Computed values

PBEsol run on MgMoPt6 (No. 123), Mg_Pt^{0} center (next to 4 Mo and 8 Pt), 32-atom cell, from the pure elements finished: formation energy = -0.2 eV
sX-LDA run on ilmenite-type MgGeO3 (No. 148), Ru_Ge center, 25% Ru finished: calculated max. energy gap near E_F = 2.013 eV, calculated electronic gap between occupied and empty levels = 2.013 eV, total magnetization of the cell = 2 μB, maximum site-projected spin moment = 1.802 μB [expt.: undoped MgGeO3 (Pbca): optical gap 5.68 eV (polycrystal, 295 K, diffuse reflectance)]